DFT results

Crystal; Symmetry; System; lab value; Functional; Remark; Result
layered antiperovskite Li7O2Br3; I4/mmm; -; -; r2SCAN; -; calculated least direct gap 5.61 eV
Co4NiRh intermetallic; Amm2; -; -; r2SCAN; -; "density 9.74 g/cm³; energy above competing phases 21 meV/atom; cohesive energy 4.83 eV/atom; states at Fermi level 0.74 per eV per atom"
La2NiPdO6; P21/c; -; -; r2SCAN; -; volume 12.2 Å³ per atom
W2Be3Si (tungsten beryllium silicide); P6_3/mmc; -; -; r2SCAN; -; bulk modulus 240 GPa
LuYCl6 (lutetium yttrium chloride); Amm2; -; -; r²SCAN0; -; "calculated least direct gap 6.15 eV; density 4.03 g/cm³; energy above competing phases 32 meV/atom"
BiTh2ON; Cmme; -; -; r²SCANh; -; "calculated least direct gap 1.10 eV; density 10.76 g/cm³; energy above competing phases -81 meV/atom"
Rb2SF6; C2/m; -; -; r2SCAN; -; energy of formation -2.28 eV per atom
TaOs3 intermetallic; P6_3/mmc; -; -; PBE; -; "density 20.57 g/cm³; energy above competing phases 23 meV/atom; cohesive energy 8.45 eV/atom; states at Fermi level 1.30 per eV per atom"
Rb2SmScTe4; R-3m; -; -; r²SCAN+rVV10; -; energy of formation -1.54 eV per atom
CuAuI4; P42/mcm; -; -; r²SCAN+rVV10; -; energy of formation -0.02 eV per atom
Ca4MnO5 (calcium manganese oxide); R3m; -; -; a learned potential, which relaxed it where DFT didn't; -; "volume, as a learned potential alone relaxes it 13.44 Å³ per atom; formation energy, as a learned potential alone relaxes it -2.999 eV per atom; energy above rivals, as a learned potential alone relaxes it 46 meV per atom"
Li2FeO3 (lithium iron oxide); Fddd; -; -; HSE06; -; net moment 0.00 μB per atom
AgYS2 (silver yttrium sulfide); R-3m; -; -; PBE; -; "density 3.97 g/cm³; energy above competing phases 12 meV/atom; cohesive energy 4.55 eV/atom"
Lu2Ir3B6; Cmmm; -; -; r2SCAN; -; volume 11.6 Å³ per atom
NaLa6OsI12 (sodium lanthanum osmium iodide); R-3; -; -; r²SCAN+rVV10; -; net moment 0.00 μB per atom
CaRh3B2 (calcium rhodium boride); P6/mmm; -; volume = 12.98 Å³/atom (diffraction); PBE; -; volume 13.2 Å³ per atom
FeNiSi (iron nickel silicide); Pnma; NM calculation; -; r2SCAN; -; "density 7.51 g/cm³; cohesive energy 4.85 eV/atom; states at Fermi level 0.815 per eV per atom"
O3-NaTiS2; R-3m; -; -; r2SCAN; -; "shear modulus 43 GPa; Young's modulus 106 GPa"
TiNiGa intermetallic; P6_3/mmc; -; -; PBE; -; "density 7.00 g/cm³; energy above competing phases 37 meV/atom; cohesive energy 4.74 eV/atom; states at Fermi level 0.78 per eV per atom"
Ti3O2 (titanium oxide); Cmmm; -; -; PBE; -; "density 5.01 g/cm³; energy above competing phases 71 meV/atom; cohesive energy 6.43 eV/atom; states at Fermi level 0.44 per eV per atom"
NiRuTaTe2 (nickel ruthenium tantalum telluride); P-1; -; -; r²SCAN+rVV10; -; energy of formation -0.33 eV per atom
NaTlSn2 intermetallic; P4/mmm; -; -; r2SCAN; -; "density 7.18 g/cm³; cohesive energy 2.48 eV/atom; states at Fermi level 0.51 per eV per atom"
HBO2; Pc; -; HBO2 (metaborite, cubic, P-43n): density = 2.489 g/cm³ (calculated from X-ray cell); r²SCAN+rVV10; -; "density 2.70 g/cm³; energy above competing phases 45 meV/atom; cohesive energy 5.58 eV/atom"
lithium beryllium phosphate (LiBePO4); I-4; -; -; the Bethe-Salpeter equation (on r²SCAN's bands); -; "binding energy of the lowest singlet exciton by the Bethe-Salpeter equation 1.549 eV; height of the first bright exciton above the lowest singlet 0.000 meV; separation of the lowest singlet from the first that isn't dark 0.000 meV; total oscillator strength of the first bright exciton 0.70 per nm³; best-polarised oscillator strength of the first bright exciton 1.1 per nm³; height of the lowest singlet exciton above the lowest triplet 378.9 meV"
NaCa3TiO5 (sodium calcium titanium oxide); C2/m; -; -; r2SCAN; -; volume 12.6 Å³ per atom
UZr3N4; R-3m; -; -; r2SCAN; the magnetic order is undecided; net moment 0.25 μB per atom
LiMgNiSn intermetallic; F-43m; -; -; r2SCAN; -; bulk modulus 81 GPa
GaGeTe; R-3m; -; density = 5.46 g/cm³ (rhombohedral, calculated from lattice parameters, X-ray); r²SCAN+rVV10; -; "density 5.39 g/cm³; energy above competing phases -1 meV/atom; cohesive energy 3.48 eV/atom"
Ni2Ga2Sn intermetallic; P3m1; -; -; PBE; -; "density 7.97 g/cm³; cohesive energy 3.88 eV/atom; states at Fermi level 0.27 per eV per atom"
HoRhGa2; Cmcm; -; -; PBE; 4f moments left out; net moment 0.00 μB per atom
tetragonal BaO2; I4/mmm; -; -; GW (G0W0 from HSE06); -; calculated band gap 5.22 eV
Ba2IrZn3As4 (barium iridium zinc arsenide); C2/m; -; -; PBE; -; calculated band gap 0.00 eV